First-principles data

1. Pd6BBi2(111) slab (Fm-3m, No. 225), 19.3 Å thick film: vdW-DF theoretical Eg 0.00 eV
2. Cs2RbAsF6(110) slab (Fm-3m, No. 225), 13.3 Å thick film: r2SCAN-L electron affinity 0.81 eV
3. Al2GeTe (I-42d, No. 122): PBEsol (remark: doubtful) electron effective mass 0.32 m₀
4. Ta-Pd-Zn compound TaPd5Zn4 (P4/mmm, No. 123), (110) slab, 4.0 Å thick film: r²SCAN surface energy 1.71 J/m2
5. Ti-Au-Ga compound Ti6AuGa5 (Immm, No. 71), (001) slab, 17.7 Å thick film: LDA WF 4.04 eV
6. cesium zinc arsenide CsZn4As3 (P4/mmm, No. 123), neutral As vacancy (V(As)) (8-fold site), 32-atom supercell: r2SCAN+SOC theoretical HOMO-LUMO energy gap ΔEHL 0.000 eV
7. geikielite (magnesium metatitanate) (R-3, No. 148), Na on the Ti site (Na(Ti)), 1 out of 8: HSE06 theoretical widest band gap in the vicinity of the Fermi level 2.479 eV, theoretical HOMO-LUMO energy gap ΔEHL 2.289 eV, total magnetization of the cell 3 μ_B, max. atomic spin moment ms 0.695 μ_B [measured: undoped MgTiO3 (R-3): band gap 3.7 eV (298 K)]
8. h-yttrium indium oxide: B3PW91 theoretical widest band gap in the vicinity of the Fermi level 3.902 eV, theoretical HOMO-LUMO energy gap ΔEHL 3.902 eV [measured: band gap 3.8 eV (powder, diffuse reflectance edge)]